DFT results

trigonal Sc4AlBN6 (P3m1, no. 156) was studied in r²SCAN, where its reciprocal of the direction-averaged inverse hole effective mass equals 4.692 m_e.
trigonal TiPt4Te6Se4 (P3m1, no. 156) (-1.2% biaxial strain in the (0001) plane) was studied in rev-vdW-DF2, where its strain perpendicular to the (0001) plane equals 1.713 %.
Within vdW-DF-C09, cubic BaMoO3 is found to have an average volume per atom of 13.1 A^3/atom.
Within PBE0, 3R-tungsten disulphide (+1.2% shear strain between [1-100] and [0001]) is found to have a calculated band gap of 2.14 eV. As measured, unstrained WS2 (3R, R3m) has an optical gap of 2.07 eV.
GeGa2Sb2Te7 (P-3m1) was studied in rev-vdW-DF2, where its calculated density equals 6.426 g/cm^3, its mean nearest-neighbour (NN) spacing equals 2.925 Å, its a equals 4.186 Å, its unit-cell edge length c equals 22.97 Å and its average distance from the Ga site to its 6 nearest neighbors equals 2.907 Å.
Within CHGNet 0.3.0 (machine-learned potential), tetragonal BaSnO2S (P4/mmm, no. 123) (at 8 GPa) is found to have an average volume per atom of 17.1 A^3/atom.
4H-silicon carbide (P6_3mc, no. 186) (started as P63mc (form 2)) was studied in r2SCAN+D3(BJ), where its average volume per atom equals 10.2 A^3/atom. Experiment gives SiC (R3m) a volume of 10.36 Å³/atom (diffraction).
trigonal ScGe2SbTe5 (P3m1, no. 156) (+2% biaxial strain in the (0001) plane) was studied in rev-vdW-DF2, where its energy difference ΔE with respect to the unstrained lattice equals 5.750 meV atom⁻¹ and its mean in-plane stress σ∥ (positive = tensile) equals 1.539 GPa.
hexagonal CoAg3 (P-6m2, no. 187) was studied in EAM (force field), where its average volume per atom equals 15.7 A^3/atom.
PdNiGe2 (Pmn21) (+1% uniaxial strain along [010]) was studied in GGA-PBE, where its DOS within ~0.2 eV of EF equals 0.286 states/eV per atom.
Within PBE+D3(BJ), TiVCl6 (P-31m) (+0.8% uniaxial strain along [0001]) is found to have a net magnetization of 0.25 μB/atom.
Within GGA-PBE, Mn3Co3Sn2 (Amm2) (-3% biaxial strain in the (001) plane) is found to have a DOS within ~0.2 eV of EF of 1.169 states/eV per atom, a degree of spin polarisation around EF of -32.08 %, a largest local magnetic moment (spin contribution) of 2.208 μB, an energy difference ΔE with respect to the unstrained lattice of 13.91 meV atom⁻¹ and a mean in-plane stress σ∥ (positive = tensile) of -5.385 GPa.
Within GGA-PBE, Ta2O5 (Cmmm) (-1% uniaxial strain along [010]) is found to have an energy difference ΔE with respect to the unstrained lattice of 1.123 meV atom⁻¹ and a uniaxial stress σ (positive in tension) of -2.618 GPa.
hexagonal boron nitride (at 1.5 GPa) was studied in GW (G₀W₀@PBEsol), where its calculated direct gap Eg,dir equals 4.919 eV. Experimentally, BN (hexagonal (layered), P63/mmc) has a smallest direct gap of 6.42 eV (film, 300 K, photocurrent excitation spectroscopy).
β-Si3N4 (P63/m) (+1.5% biaxial strain in the (0001) plane) was studied in GFN1-xTB (tight binding), where its average volume per atom equals 11.6 A^3/atom. Experimentally, unstrained Si3N4 (P63/m) has a volume of 10.40 Å³/atom (295 K, diffraction).
Within GGA-PBE, HfNbSi4 (Amm2) (remark: doubtful: it includes the strain energy of another functional's geometry) is found to have an E_f of -0.47 eV per atom.
monoclinic manganese silicon nitride (Cm, no. 8) (-3% uniaxial strain along [001]) was studied in GGA-PBEsol, where its average volume per atom equals 9.3 A^3/atom. Experimentally, unstrained MnSiN2 (Pna21) has a volume of 10.83 Å³/atom (diffraction).
Within rev-vdW-DF2, hexagonal ordered Cd0.5Zn0.5S (P-6m2, no. 187) is found to have a calculated density of 3.853 g/cm^3, a mean nearest-neighbour (NN) spacing of 2.379 Å, an a of 4.033 Å, a unit-cell edge length c of 14.80 Å and an average distance from the Cd site to its 3 nearest neighbors of 2.422 Å.
MoTi3NbN5 (I4mm) was studied in r²SCAN, where its average volume per atom equals 9.9 A^3/atom.
Within GGA-PBEsol, KTa3O8 (Pmmn) is found to have an effective mass of electrons of 1.04 m_e.
Within rev-vdW-DF2, monoclinic Sn2OF2 (C2/m, no. 12) is found to have an a of 9.210 Å, a lattice parameter b of 7.906 Å, a unit-cell edge length c of 5.180 Å, a calculated density of 5.183 g/cm^3, a mean nearest-neighbour (NN) spacing of 2.136 Å and a β (conventional cell) of 98.06 degrees. When it is measured, a = 9.296, b = 8.076, c = 5.074 Å (diffraction structure determination, on the paper's own axes) and the density is 5.11 g/cm³ (single crystal, measured density).
Within GGA-PBEsol, orthorhombic Sn2CSiO8 (Cmmm, no. 65) is found to have an E_f of -1.40 eV per atom.
tetragonal Pb3SnRu2O9 (P4/mmm, no. 123) (+2% biaxial strain in the (100) plane, other dimensions held) was studied in GGA-PBEsol, where its net magnetization equals 0.26 μB/atom.
Within AM05, orthorhombic IrAgCuIn (Pmmm, no. 47) is found to have a DOS within ~0.2 eV of EF of 0.273 states/eV per atom and a Fermi velocity averaged over the Fermi surface of 6.802 10⁵ m/s.